Simulation summary

Cu₄ScMg (space group F4̄3m), point defect Ag_Mg, x_Ag = 12.5% | r2SCAN meta-GGA | lattice constant a 6.993 Å | mean distance from the doped site to its 16 nearest neighbours 2.916 Å | change in volume per atom -0.381 %
galena (lead sulphide), point defect Cu_Pb, x_Cu = 12.5% | r2SCAN+rVV10 | lattice constant a 5.880 Å | mean distance from the doped site to its 6 nearest neighbours 2.801 Å | change in volume per atom -3.106 %
mitrofanovite Pt₃Te₄, point defect Li_Pt (next to 3 Pt and 3 Te), on 1 of 12 sublattice sites | r2SCAN meta-GGA | lattice constant a 4.033 Å | lattice constant c 36.44 Å | mean distance from the doped site to its 6 nearest neighbours 2.740 Å | change in volume per atom -0.175 %
Co3Al2Si (space group P4/mmm), Ga substituting for Al, 1 in 8 | r2SCAN meta-GGA | lattice constant a 2.792 Å | lattice constant c 8.506 Å | mean distance from the doped site to its 14 nearest neighbours 2.616 Å | change in volume per atom 0.240 %
tungsten diarsenide (space group C2/m), point defect Ir_W, on 1 of 12 sublattice sites | r2SCAN meta-GGA | lattice constant a 9.055 Å | lattice constant b 3.428 Å | lattice constant c 7.651 Å | mean distance from the doped site to its 11 nearest neighbours 2.875 Å | change in volume per atom 0.844 %
ordered In₀.₈Al₀.₂P₀.₂Sb₀.₈ (space group Cm), point defect Sn_In (site 2 of 4), on 1 of 12 sublattice sites | r2SCAN meta-GGA | lattice constant a 14.76 Å | lattice constant b 4.550 Å | lattice constant c 10.96 Å | mean distance from the doped site to its 4 nearest neighbours 2.795 Å | change in volume per atom 0.808 %
CsTlBr4 (space group P212121) | r2SCAN meta-GGA | lattice constant a 7.007 Å | lattice constant b 7.637 Å | lattice constant c 17.98 Å
zinc telluride, point defect Rh_Zn, on 1 of 16 sublattice sites | GGA-PBEsol | lattice constant a 6.058 Å | mean distance from the doped site to its 4 nearest neighbours 2.587 Å | change in volume per atom -0.362 %
Lu₂Y₂La₂O₉ (space group P3̄m1), point defect Hf_Y, on 1 of 6 sublattice sites | HSE06 hybrid DFT | lattice constant a 3.716 Å | lattice constant c 17.75 Å | mean distance from the doped site to its 7 nearest neighbours 2.185 Å | change in volume per atom -0.235 %
PdScP (space group P31m), point defect Au_Pd, on 1 of 9 sublattice sites | r2SCAN meta-GGA | lattice constant a 6.603 Å | lattice constant c 3.802 Å | mean distance from the doped site to its 12 nearest neighbours 2.858 Å | change in volume per atom 0.637 %
SnSSe (space group Pm), point defect I_S (site 2 of 4), x_I = 25% | r2SCAN+D3(BJ) | lattice constant a 6.641 Å | lattice constant b 3.801 Å | lattice constant c 12.65 Å | mean distance from the doped site to its 3 nearest neighbours 3.069 Å | change in volume per atom 7.968 %
Al₂CuMo (space group P4/mmm), point defect In_Al, x_In = 12.5% | r2SCAN meta-GGA | lattice constant a 4.029 Å | lattice constant c 3.542 Å | mean distance from the doped site to its 12 nearest neighbours 2.785 Å | change in volume per atom 2.984 %
GaNiPdMn (space group I4̄m2), point defect Si_Ga, x_Si = 20% | r2SCAN meta-GGA | lattice constant a 3.917 Å | lattice constant c 6.890 Å | mean distance from the doped site to its 12 nearest neighbours 2.629 Å | change in volume per atom -0.857 %
silver aluminum disulfide (space group P3m1), point defect In_Ag, on 1 of 9 sublattice sites | r2SCAN meta-GGA | lattice constant a 3.525 Å | lattice constant c 6.969 Å | mean distance from the doped site to its 4 nearest neighbours 2.948 Å | change in volume per atom 2.168 %
RhZr₄Ge (space group I422), point defect Sb_Ge, on 1 of 4 sublattice sites | r2SCAN meta-GGA | lattice constant a 6.642 Å | lattice constant c 5.489 Å | mean distance from the doped site to its 10 nearest neighbours 2.899 Å | change in volume per atom 1.831 %
Sn₂AgPdBa (space group Cmme) | GGA-PBEsol | lattice constant a 6.698 Å | lattice constant b 6.711 Å | lattice constant c 10.95 Å
Ti2NbSn (space group Ama2) | r2SCAN meta-GGA | lattice constant a 5.298 Å | lattice constant b 7.441 Å | lattice constant c 7.357 Å | density 7.039 g/cm³ | mean distance to the nearest neighbour 2.679 Å | shortest distance between two atoms 2.590 Å
In4Ga3P7 (space group Cm) | r2SCAN meta-GGA | lattice constant a 6.993 Å | lattice constant b 4.037 Å | lattice constant c 23.30 Å
beta-Pt₃Nb | r2SCAN meta-GGA | lattice constant a 4.896 Å | lattice constant b 5.568 Å | lattice constant c 9.343 Å; vs experiment: b = 5.537 Å (on the paper's own axes)
Co3Ni7 (space group C2/m) | GGA-PBEsol | lattice constant a 12.50 Å | lattice constant b 3.450 Å | lattice constant c 4.913 Å
Sn₃Co₂Y₃ (space group P1̄), point defect Pb_Sn (3-fold site), on 1 of 12 sublattice sites | r2SCAN meta-GGA | lattice constant a 4.353 Å | lattice constant b 5.047 Å | lattice constant c 8.548 Å | mean distance from the doped site to its 3 nearest neighbours 2.611 Å | change in volume per atom 0.427 %
SnReMo₂S₈ (space group Imm2), point defect Fe_Mo, on 1 of 4 sublattice sites | r2SCAN+rVV10 | lattice constant a 3.214 Å | lattice constant b 24.16 Å | lattice constant c 5.863 Å | mean distance from the doped site to its 6 nearest neighbours 2.320 Å | change in volume per atom -0.731 %
SrTeH₆ (space group C2/m) | GGA-PBEsol (remark: doubtful) | lattice constant a 10.64 Å
Ba₂Se₃ (space group Cmc2₁) | HSE06 hybrid DFT | lattice constant a 8.585 Å | lattice constant b 9.188 Å | lattice constant c 8.471 Å
GeSiN2O (space group Cc), Ga substituting for Si, 16.7% Ga | r2SCAN meta-GGA | lattice constant a 9.231 Å | lattice constant b 5.666 Å | lattice constant c 5.034 Å | mean distance from the doped site to its 4 nearest neighbours 1.871 Å | change in volume per atom 2.766 %
Ni₂LaMgSi₂ (space group C2/m), point defect Co_Ni, on 1 of 8 sublattice sites | r2SCAN meta-GGA | lattice constant a 7.088 Å | lattice constant b 4.093 Å | lattice constant c 7.002 Å | mean distance from the doped site to its 7 nearest neighbours 2.434 Å | change in volume per atom -0.178 %
calcite LuBO3 (space group R-3c) | r2SCAN meta-GGA | lattice constant a 4.915 Å | lattice constant c 16.16 Å | density 6.892 g/cm³ | mean distance to the nearest neighbour 1.549 Å | mean distance from Lu to its 6 nearest neighbours 2.234 Å; vs experiment: a = 4.915, c = 16.212 Å (calcite); LuBO3 (phase not stated): density = 6.9 g/cm³
ordered Cd₀.₆Hg₀.₂Zn₀.₂S (space group P1), point defect Ga_Cd (site 1 of 3), on 1 of 9 sublattice sites | r2SCAN meta-GGA | lattice constant a 4.071 Å | lattice constant b 5.762 Å | lattice constant c 10.88 Å | mean distance from the doped site to its 4 nearest neighbours 2.329 Å | change in volume per atom -0.319 %
Al₂CuAg₃, film with its surfaces parallel to the (110) planes, ~9 Å thick, indexed on the ordered crystal's axes | GGA-PBEsol | lattice constant a 4.244 Å | lattice constant b 10.14 Å | mean distance to the nearest neighbour 2.614 Å | height between the outermost atoms 6.646 Å
Sn₃Rh₄Ca₂Sb (space group P4̄m2) | r2SCAN meta-GGA | lattice constant a 4.486 Å | lattice constant c 10.61 Å
BiAuKRb (space group Ama2) | r2SCAN meta-GGA | lattice constant a 6.965 Å | lattice constant b 7.945 Å | lattice constant c 10.95 Å
WUC₂ (space group Pnma) | r2SCAN meta-GGA | lattice constant a 5.628 Å | lattice constant b 3.224 Å | lattice constant c 11.02 Å; vs experiment: a = 5.614, b = 3.245, c = 10.964 Å (295 K, neutron powder diffraction, on the paper's own axes)